DFT (PBEsol) gives ordered Sn0.5Ge0.25Si0.25 (R3m, rhombohedral) an electronic DOS in a window of about ±0.2 eV centered on the Fermi energy of 0.190 states/eV per atom and a ⟨vF⟩ of 4.737 10⁵ m/s.
r²SCAN+D4 predicts that ordered Sb2S0.5Te2.5 (Pm, monoclinic) (remark: doubtful: it includes the strain energy of another functional's geometry) has a formation energy of -0.14 eV/atom.
Measurements on Bi2S3 (Pnma) find a volume of 24.91 Å³/atom (diffraction). PBE+D3(BJ) predicts that Bi2S3 (R-3m, rhombohedral) has a mean atomic volume of 25.5 Å³/atom.
revPBE gives ordered AlP0.5As0.5 (P-4m2, tetragonal) a wavenumber of the lowest-lying optical phonon at the Brillouin zone centre (negative if imaginary) of 122.7 cm^-1.
DFT (PBE) predicts that InBNP (P3m1, trigonal) has a crystallographic density Dx of 5.016 g/cm³, a mean nearest-neighbor separation of 1.828 Å, a unit-cell parameter a of 3.375 Å, a c lattice constant of 5.725 Å and a mean distance between the indium site and the 3 closest atoms of 2.159 Å.
PET-OMat-S (machine-learned potential) predicts that Mn3Ni3Ge2 (Amm2, orthorhombic) has a GH of 60.28 GPa, a polycrystalline Young's modulus (Hill) of 148.8 GPa, a Voigt-Reuss-Hill Poisson ratio ν_VRH of 0.235, a polycrystalline longitudinal elastic wave velocity vl of 4.512 km/s, a polycrystalline shear wave velocity of 2.657 km/s and a ΘD (elastic) of 384.9 K.
Tersoff (force field) gives zinc-blende Si0.5Ge0.5 (F-43m, cubic) (-2% axial strain in the [111] direction) an energy difference ΔE with respect to the unstrained lattice of 4.455 meV/atom and a uniaxial stress (+ tensile, − compressive) of -3.359 GPa.
DFT (PBE) gives Ag4PdNiSn2 (Pm, monoclinic) (+2% equibiaxial strain in (001)) an electronic DOS in a window of about ±0.2 eV centered on the Fermi energy of 0.402 states/eV per atom.
DFT (PBEsol) gives Au3Sb4Sn2 (P-3m1, trigonal) a bulk modulus of 79 GPa.
HSE06@PBE gives Al3PAs2 (P3m1) a calculated min. direct gap of 2.741 eV.
DFT (PBEsol) predicts that a freestanding sheet of ReTe2 (same cell size and shape as WTe2) has a net magnetic moment μ of 0.29 Bohr magnetons per atom.
In the lab, unstrained GaInO3 (β-Ga2O3 type, C2/m) shows a band gap of 3.3 eV (approximate). DFT (r2SCAN) predicts that GaInO3 (R32, rhombohedral) (-0.75% axial strain in the [0001] direction) has a calculated min. direct gap of 2.530 eV.
PBE0@PBE predicts that Cd3In2GeO8 (Cm, monoclinic) has a calculated E_gap of 2.49 eV.
DFT (PBEsol) predicts that ordered PtGe0.25Si0.75 (Pm, monoclinic) (-1% axial strain in the [100] direction) has an electronic DOS in a window of about ±0.2 eV centered on the Fermi energy of 0.235 states/eV per atom, an energy difference ΔE with respect to the unstrained lattice of 0.948 meV/atom and a uniaxial stress (+ tensile, − compressive) of -1.907 GPa.
Experimentally, unstrained AlCu (C2/m) has a volume of 14.03 Å³/atom (diffraction). DFT (r2SCAN) predicts that eta2-AlCu (+3% equibiaxial strain in (001)) has a mean atomic volume of 14.3 Å³/atom.
HSE06@PBE gives In2Ga2Se3Te (P3m1, trigonal) a calculated E_gap of 0.73 eV.